First-principles data

When NbTaP₂ (space group Imm2) (under biaxial strain of +3% in the (100) plane) is calculated with PET-OMat-S+D3(BJ) (machine-learned potential) (remark: without LO-TO splitting), the maximum zone-center phonon frequency (no LO-TO splitting) is 381 cm^-1.

We ran DFT-PBEsol on ScYO₃ (space group I4/mcm) and found that its calculated electronic band gap is 2.94 eV. Experimentally, ScYO3 (phase not stated) has a band gap of 5.8 eV (film, co-sputtered on Ge).

We ran DFT-PBE on Ba2YInSe5 (space group Cmc21) (+1% biaxial strain in the (001) plane) and found that its average electron effective mass is 0.22 m_0.

We ran DFT (LDA) on Zn₅Ni₅CaSr (space group Cmm2) ([100] axis strained by +3%, remaining dimensions unchanged) and found that its density of electronic states g(E) within roughly 0.4 eV on either side of the Fermi level is 0.549 states/eV per atom, its E(ε) − E(0) is 7.084 meV per atom and its uniaxial stress (tension positive) is 4.771 GPa.

We ran BLYP on Hf₂Ba₂Se₃Te₃ (space group P6̄m2) and found that its density of electronic states g(E) within roughly 0.2 eV on either side of the Fermi level is 0.194 states/eV per atom.

We ran DFT-PBEsol on PdCo₃B₂ (space group Fmm2) (spins antiparallel between neighbouring (100) planes) and found that its density of electronic states g(E) within roughly 0.4 eV on either side of the Fermi level is 1.196 states/eV per atom, its largest local magnetic moment (spin contribution) is 0.822 Bohr magnetons and its energy relative to the ferromagnetically initialized state is 48.69 meV per Co atom.

We ran DFT-r2SCAN on an ultrathin sheet of HfS₂ and found that its calculated electronic band gap is 1.70 eV.

We ran DFT (LDA) on an ultrathin sheet of Ge₂PBr (-2% in-plane biaxial strain) and found that its electron affinity χ is 4.55 eV.

We ran PET-OMat-S (machine-learned potential) on SnPbSTe (space group P4/mmm) and found that its lowest optical-branch frequency at the BZ center (negative for an imaginary mode) is -125.4 cm^-1.

We ran DFT-PBEsol on MnPd2Ni (space group Pmm2) (+5.4% shear strain between [100] and [010]) (remark: doubtful) and found that its shortest bond length from Mn to its first coordination sphere is 2.535 Å.

We ran DFT (LDA) on RuB2-type OsB₂ (at p = 8 GPa) and found that its density of electronic states g(E) within roughly 0.2 eV on either side of the Fermi level is 0.205 states/eV per atom.

We ran DFT-r2SCAN on a sheet of ZrSeTe (+3% biaxial strain in its plane) and found that its E(ε) − E(0) is 14.93 meV per atom and its mean in-plane 2D stress (positive = tensile) is 1.879 N/m.

We ran DFT-PBEsol on ZrCaO₃ (space group Pnma) (at the lattice parameters of CrZrO₃) and found that its harmonic average of the effective mass of holes over crystal directions is 1.808 m_0.

We ran DFT (LDA) on CuCo₂ (space group I4/mmm) (remark: doubtful: it includes the strain energy of another functional's geometry) and found that its formation energy is 0.17 eV per atom.

We ran PET-MAD-S 1.6 (machine-learned potential) on MoW₄CAs₄ (space group P3m1) (under biaxial strain of -1.5% in the (112̄0) plane) and found that its mean atomic volume is 14.6 Å3/atom.

We ran DFT-r2SCAN on Ga3AsSb2 (space group Cm) (Cm order) (remark: doubtful: it includes the strain energy of another functional's geometry) and found that its energy per atom referenced to the Imm2 atomic arrangement is 0.081 meV per atom.

When Heusler InMgNi₂ is calculated with DFT-PBEsol, the formation energy is -0.20 eV per atom.

When cubic TiBaO₃ (under uniaxial strain of -0.5% in the [110] direction) is calculated with DFT-r2SCAN, the mean atomic volume is 12.7 Å3/atom. Experiment gives unstrained TiBaO3 (Pm-3m) a volume of 12.87 Å³/atom (diffraction).

We ran rev-vdW-DF2 on InBNP (space group P3m1) and found that its formation energy is 0.21 eV per atom.

We ran HSE06@PBE on MgCdGe2P4 (space group I-4) (-2.4% biaxial strain in the (001) plane) and found that its calculated direct gap E_g,dir is 2.331 eV.

We ran PET-OMAD-S (machine-learned potential) on rock-salt YN (space group Fm-3m) and found that its modulus of rigidity (Hill average) is 121.2 GPa, its aggregate Young's modulus Y (VRH) is 289.1 GPa, its elastic tensor component C11 is 329.0 GPa, its elastic tensor component C12 is 70.61 GPa, its elastic tensor component C44 is 116.2 GPa and its Poisson's ratio (Hill) is 0.193.

We ran DFT-PBE on ZnAuNiRh (space group F4̄3m) and found that its net magnetization is 0.17 Bohr magnetons per atom.

When an ultrathin sheet of CdMgCl₄ (ε_yy = +2%, other strain components zero, y in-plane and ⊥ shortest lattice vector) is calculated with DFT-PBEsol, the mean NN distance is 2.532 Å, the vertical distance between the top and bottom atoms is 2.802 Å, the shortest bond length from Cd to its first coordination sphere is 2.609 Å and the first-shell Cd bond distance (max.) is 2.646 Å.

We ran MACE-MPA-0 (machine-learned potential) on Au2BaSnO4 (space group P-3m1) and found that its mean atomic volume is 19.6 Å3/atom.